Calculated properties

compound & symmetry & case & method & average volume per atom [Å^3/atom] & observed \\
\hline
LiFeCo2 & #123 & - & r2SCAN & 11.1 & - \\
NiSnTe3 & #62 & - & r2SCAN+rVV10 & 26.3 & - \\
Fe3Ir4Ga & #131 & - & r2SCAN & 13.5 & - \\
Tb2O3 (diterbium trioxide) & #15 & - & r2SCAN & 15.3 & Tb2O3 (C2/m): volume 14.19 Å³/atom (diffraction) \\
BaV3Rh5 & #63 & - & r2SCAN & 17.9 & - \\
SrMn3HfN5 & #129 & - & r2SCAN & 12.3 & - \\
LiTaO2 & #160 & - & r2SCAN & 10.2 & - \\
SrCaNd2Co4 & P3m1 & - & r2SCAN & 25.9 & - \\
Cs2AgAu & Fm-3m & - & r2SCAN & 41.1 & - \\
Ni3RuSb3 & P6122 & - & r2SCAN+rVV10 & 16.2 & - \\
Co2HfSnO6 & #31 & - & r2SCAN+U+rVV10 & 12.0 & - \\
NiAl2O4 (nickel(II) aluminate) & #166 & - & r2SCAN+U+rVV10 & 10.7 & - \\
Be3SiB2 & #62 & - & r2SCAN & 8.6 & - \\
NaMgIrH6 & P-43m & - & r2SCAN & 9.0 & - \\
Sn2RuSe6 & #12 & no spin & r2SCAN+rVV10 & 24.2 & - \\
Ta4Nb2C5 & #12 & - & r2SCAN & 12.0 & - \\
CaCoCrVSe6 & #8 & - & r2SCAN & 21.3 & - \\
Al2TiS4 & #63 & - & r2SCAN+rVV10 & 18.0 & - \\
MnS (manganous sulfide) & #164 & - & r2SCAN+rVV10 & 20.0 & MnS (F-43m): volume 21.95 Å³/atom (diffraction) \\
Nb3MnP4 & #25 & - & r2SCAN+rVV10 & 15.1 & - \\
CuHfSnO5 & #14 & - & r2SCAN+rVV10 & 11.2 & - \\
Be3Al2C3 & P3m1 & - & r2SCAN & 8.8 & - \\
La2CuSiN4 & P1 & - & r2SCAN & 15.0 & - \\
Co8Ni15B6 & Fm-3m & - & r2SCAN & 9.5 & - \\
Ti2MoN4 & #176 & - & r2SCAN & 10.4 & - \\
MgCdGe2P4 & #82 & - & HSE06 & 22.2 & - \\
CdFe2Te4 & #82 & - & r2SCAN+rVV10 & 30.9 & - \\
LaGaO2 & #166 & - & r2SCAN & 17.9 & - \\
YNiTiS5 & #143 & - & r2SCAN+rVV10 & 19.9 & - \\
Mn3Se2S & #63 & - & r2SCAN+rVV10 & 18.5 & - \\
Cs4GeO3(NH2)2 & P21/c & - & r2SCAN & 19.0 & - \\
Ni2InAlO5 & Cmcm & - & r2SCAN+U & 9.7 & - \\